DFT results

Within DFT (r2SCAN), O2 Sn1 in I-42d is found to have a cell volume per atom of 22.4 Å^3/atom. In experiments on O2 Sn1 (P42/mnm), the volume is 11.92 Å³/atom (diffraction). As2SO2 in C2 (+3% biaxial strain in the (001) plane) was studied in r²SCAN+D3(BJ), where its cell volume per atom equals 20.0 Å^3/atom. Ga1 Ti1 Zn1 Zr1 in I-4m2 ((001) biaxial strain, ε = -3.6%) was studied in DFT (r2SCAN), where its cell length a equals 4.028 Å, its unit cell dimension c equals 8.101 Å, its density equals 6.927 g/cm^3, its average nearest-neighbor distance equals 2.848 Å, its minimum first-shell coordination distance d_min of Ga equals 2.848 Å and its longest Ga–X distance (X = first-shell neighbor) equals 2.856 Å. Within hybrid DFT (HSE06), Nb3 Ta4 in P6/mmm is found to have a bulk modulus B_0 of 197 GPa. Within DFT (r2SCAN), C4 W1 Zr4 in I4/m is found to have a bulk modulus B_0 of 211 GPa. Co in Fm-3m (uniaxially strained by -2% along [001]) was studied in DFT (LDA), where its calculated E_gap equals 0.00 eV. Experimentally, unstrained Co (A1, Fm-3m) has a band gap of 0 eV (metallic, no gap). As1 B6 in R-3m was studied in PET-MAD-S 1.6 (machine-learned potential), where its cell volume per atom equals 9.2 Å^3/atom. Within SevenNet-0 (machine-learned potential), Sc3Au2Zn2In2 in Cm is found to have a bulk modulus B_0 of 79 GPa. Within DFT (r2SCAN), CrB-type YSi is found to have a cell volume per atom of 21.7 Å^3/atom. Within DFT (PBEsol), MnIr4CuGe2 in P4/mmm (remark: not the ground state) is found to have a formation energy per atom of -0.13 eV/atom. C4H21NO6 in P2_1/m (external pressure of 2 GPa) was studied in HSE06+D3(BJ), where its calculated direct band gap equals 6.607 eV. Ba2 Mo1 O6 Pb1 in I4/m was studied in DFT (r2SCAN), where its formation energy per atom equals -2.48 eV/atom. Within r²SCAN+D4, H3 O4 P1 in Cm (external pressure of 2 GPa) is found to have a calculated direct band gap of 7.210 eV. Within hybrid DFT (HSE06), Fe1 Mn2 Ni8 Pt1 in Cm (remark: doubtful: it includes the strain energy of another functional's geometry) is found to have a formation energy per atom of -0.30 eV/atom. Within DFT (PBEsol), Al7 Co1 Ti2 W2 in Imm2 is found to have a D(E) averaged from about 0.4 eV below to about 0.4 eV above E_F of 0.726 states/eV per atom. Within optPBE-vdW, C6H9TlF3NO in P2_1/c is found to have a formation energy per atom of -0.57 eV/atom.